Computed values

According to r2SCAN, MoTi$_{2}$Ge$_{6}$ in C222 has a lattice constant a of 4.891 Å, a length of lattice vector b of 8.488 Å, a c lattice constant of 6.709 Å, a D$_{calc}$ of 7.482 g/cm3, a mean nearest-neighbour distance of 2.634 Å and a shortest Mo–neighbor distance in the first coordination shell of 2.649 Å.

At the HSE06+D3 level, C$_{5}$FeO$_{5}$ in C2/c (ε$_{biax}$ = +2.4% in the (100) plane) shows a maximum distance from C to its first-shell neighbors of 1.147 Å.

According to r2SCAN, NaCl-type SnAs has a density of states N(E) averaged over approximately E$_{F}$ ± 0.2 eV of 0.306 states/eV per atom and a mean magnitude of the group velocity on the Fermi surface of 15.21 10⁵ m/s.

According to TPSS, CuPt$_{5}$ in Amm2 has a density of states N(E) averaged over approximately E$_{F}$ ± 0.2 eV of 1.540 states/eV per atom.

According to r2SCAN, CuCaSb$_{2}$ in P4/nmm has a V/N of 24.1 A^3/atom.

At the PBEsol level, Au$_{3}$Pd$_{4}$V in Fmmm shows a density of states N(E) averaged over approximately E$_{F}$ ± 0.4 eV of 0.778 states/eV per atom and a largest local spin magnetic moment μ$_{spin}$ of 1.312 Bohr magnetons.

At the r2SCAN level, AlTa$_{5}$ in Cmmm (+1.5% strain applied along the [010] axis) shows a V/N of 17.8 A^3/atom.

When unstrained Co2Ta (Fd-3m) is measured, the volume is 12.59 Å³/atom (diffraction). At the PBEsol level, C14 Laves phase Co$_{2}$Ta (ε$_{biax}$ = +3.6% in the (10-10) plane) shows a V/N of 12.7 A^3/atom.

According to PBEsol, Na3ScCl6 in R-3 has a D$_{calc}$ of 2.213 g/cm3, a mean nearest-neighbour distance of 2.562 Å, a lattice constant a of 6.960 Å, a c lattice constant of 17.52 Å and an average distance from the Sc site to its 6 nearest neighbors of 2.477 Å.

According to r2SCAN, MgCu5S5Se in P3m1 (-1.5% biaxial strain in the (0001) plane) has a V/N of 18.2 A^3/atom.

According to HSE06+BSE, Y$_{2}$SeO$_{6}$ in I-42m (ε$_{biax}$ = -1% in the (110) plane) has a binding energy of the lowest zero-momentum exciton of 1.375 eV and a n(589 nm) with excitonic effects of 1.975.

According to LAK, VCo in Pm-3m has a density of states N(E) averaged over approximately E$_{F}$ ± 0.2 eV of 0.348 states/eV per atom, a mean magnitude of the group velocity on the Fermi surface of 2.641 10⁵ m/s, a spin polarization near the Fermi level of 75.85 % and a largest local spin magnetic moment μ$_{spin}$ of 1.774 Bohr magnetons.